Calculations on a S-on-N substitution (SN) in tungsten dinitride [Fd3̄m] (site fraction 1/16) with r2SCAN yield an a of 8.379 angstrom, an average bond length at the dopant site (2 nearest neighbors) of 2.318 angstrom and a change in cell volume per atom of -4.369 %.
Calculations on a Br-on-Te substitution (BrTe) (site 1 of 2) in Y₆GeTe₃Se₂ [C2/m] (site fraction 1/9) with r2SCAN yield an a of 7.269 angstrom, a lattice constant b of 12.56 angstrom, a lattice parameter c of 7.468 angstrom, an average bond length at the dopant site (6 nearest neighbors) of 3.208 angstrom and a change in cell volume per atom of -0.345 %.
Calculations on ordered Ta₀.₂₅Nb₀.₇₅P [Cm] with r2SCAN yield an a of 11.92 angstrom, a lattice constant b of 3.330 angstrom, a lattice parameter c of 6.671 angstrom and a β (conventional cell) of 106.3 degrees.
With r2SCAN, we obtain for 2H β-CuCNS an a of 3.788 angstrom and a lattice parameter c of 10.91 angstrom. When it is measured, a = 3.85, c = 10.938 Å.
With r2SCAN, we obtain for a Cu-on-Mg substitution (CuMg) in Mg₃RhPd₂Ga₃ [P6̄2m] (site fraction 1/9) an a of 7.258 angstrom, a lattice parameter c of 3.104 angstrom, an average bond length at the dopant site (13 nearest neighbors) of 2.837 angstrom and a change in cell volume per atom of -1.555 %.
Calculations on a Sn-on-Ga substitution (SnGa) in HfGaAl [P4/nmm] (site fraction 1/8) with r2SCAN yield an a of 3.882 angstrom, a lattice parameter c of 7.061 angstrom, an average bond length at the dopant site (9 nearest neighbors) of 2.843 angstrom and a change in cell volume per atom of 2.362 %.
Calculations on Fe₆CoPt [Pmmm] with PBEsol yield an a of 2.858 angstrom, a lattice constant b of 4.084 angstrom and a lattice parameter c of 8.104 angstrom.
Calculations on a Li-on-Cu substitution (LiCu) in güggenite (MgCu₂O₃) (site fraction 1/16) with r2SCAN yield an a of 4.013 angstrom, a lattice constant b of 9.315 angstrom, a lattice parameter c of 3.172 angstrom, an average bond length at the dopant site (4 nearest neighbors) of 2.042 angstrom and a change in cell volume per atom of -0.781 %.
Calculations on a nanosheet of AlGeTe₃ with r2SCAN yield an a of 6.961 angstrom and a thickness d from the bottommost to the topmost atom of 3.532 angstrom.
Calculations on an As-on-P substitution (AsP) in skutterudite iridium triphosphide (site fraction 1/24) with r2SCAN yield an a of 8.063 angstrom, an average bond length at the dopant site (4 nearest neighbors) of 2.390 angstrom and a change in cell volume per atom of 0.742 %.
Calculations on ordered In₀.₆₂₅Ga₀.₃₇₅Se₀.₅S₀.₅ [P1] with r2SCAN+D3(BJ) yield an a of 3.829 angstrom, a lattice constant b of 6.654 angstrom and a lattice parameter c of 16.82 angstrom.
Calculations on La₄RhGa₃ [Pmm2] with r2SCAN yield an a of 4.302 angstrom, a lattice constant b of 4.540 angstrom and a lattice parameter c of 10.94 angstrom.
Calculations on W substituting for V (next to 3 Ge and 7 Si) in V2Mo2Ge3Si5 [Amm2] (1 in 6) with r2SCAN yield an a of 9.110 angstrom, a lattice constant b of 4.558 angstrom, a lattice parameter c of 7.927 angstrom, an average bond length at the dopant site (10 nearest neighbors) of 2.643 angstrom and a change in cell volume per atom of 0.440 %.
Calculations on MgFeAlO₄ [Imma] with r2SCAN yield an a of 5.764 angstrom, a lattice constant b of 5.809 angstrom and a lattice parameter c of 8.231 angstrom.
With r2SCAN, we obtain for a Mn-on-Mo substitution (MnMo) in MoPt₃ [P4/mmm] (site fraction 1/9) an a of 2.751 angstrom, a lattice parameter c of 8.042 angstrom, an average bond length at the dopant site (12 nearest neighbors) of 2.758 angstrom and a change in cell volume per atom of -0.055 %.
Calculations on a Mo-on-Fe substitution (MoFe) (next to 8 Co and 4 Ni) in Fe₂Co₃Ni₃ [P4̄m2] (site fraction 1/8) with PBEsol yield an a of 3.512 angstrom, a lattice parameter c of 6.913 angstrom, an average bond length at the dopant site (12 nearest neighbors) of 2.494 angstrom and a change in cell volume per atom of 0.738 %.
With HSE06, we obtain for SrPbSe2 [R-3m] an a of 4.403 angstrom, a lattice parameter c of 21.64 angstrom, a mass density of 6.208 g cm⁻³, an avg. NN distance rNN of 3.115 angstrom and a min. internuclear distance of 3.114 angstrom.
Calculations on Sn₂TiO₄ [P4₂/mbc] with r2SCAN yield an a of 8.536 angstrom and a lattice parameter c of 5.924 angstrom. Measurements on it find a = 8.492, c = 5.923 Å (X-ray diffraction).
With r2SCAN, we obtain for Ca₂BiO₄ [I4₁/amd] an a of 6.753 angstrom and a lattice parameter c of 9.550 angstrom.
With r2SCAN, we obtain for a Ta-on-Mo substitution (TaMo) in A15 Mo₃Ir (x_Ta = 4.17%) an a of 4.975 angstrom and a change in cell volume per atom of 0.460 %.
With r2SCAN, we obtain for Rb4RhO5 [I4] an a of 8.384 angstrom and a lattice parameter c of 5.629 angstrom.
Calculations on Mn₃Fe₂Ge₃ [P6₃/mcm] with PBEsol yield an a of 6.999 angstrom and a lattice parameter c of 4.783 angstrom.
Calculations on Ta2Nb4As3P3 [Cm] with r2SCAN yield an a of 12.09 angstrom, a lattice constant b of 3.412 angstrom and a lattice parameter c of 10.12 angstrom.
With PBEsol, we obtain for a C-on-B substitution (CB) (3-fold site) in UNiB₄ [I4/mmm] (site fraction 1/32) an a of 7.391 angstrom, a lattice parameter c of 8.392 angstrom, an average bond length at the dopant site (3 nearest neighbors) of 1.642 angstrom and a change in cell volume per atom of -0.403 %.